Calculated properties

formula; space group; case; functional; remark; result; measured
monoclinic Br₂Mn; C2/m; 1 GPa; GGA-PBE; -; net moment 0.00 μB per atom; -
monoclinic GaInSe₃; Cm; -; LDA; -; "lattice constant a 16.27 Å; lattice constant b 3.904 Å; lattice constant c 7.606 Å; density 5.931 g/cm³; mean distance to the nearest neighbour 2.515 Å; β of the conventional cell 102.3 °"; -
monoclinic HfO₈Si₃; C2; same cell size and shape as GeSi₃O₈; optB88-vdW; -; mean electron mass 0.53 electron masses; -
hexagonal ClMn₂P; P6̄m2; same cell size and shape as Mn₂AsCl; HSE06; -; theoretical band gap 1.97 eV; -
ScAl2BN4; Cm; -; optB88-vdW; doubtful: it includes the strain energy of another functional's geometry; energy of formation -1.38 eV per atom; -
Ga2CS; P3m1; -; PBE+D3(BJ); -; mean electron mass 0.41 electron masses; -
tetragonal BaGe₃O₉Sr₂; P4/mmm; under biaxial strain of +3% in the (110) plane; rigid-ion Morse (force field); -; volume 12.0 Å³ per atom; -
rhombohedral Cr₂Te₃; R3̄; -; r²SCAN; -; net moment 0.02 μB per atom; Cr2Te3 (P-31c): net moment = 0.8 μB/atom (from magnetisation measurements)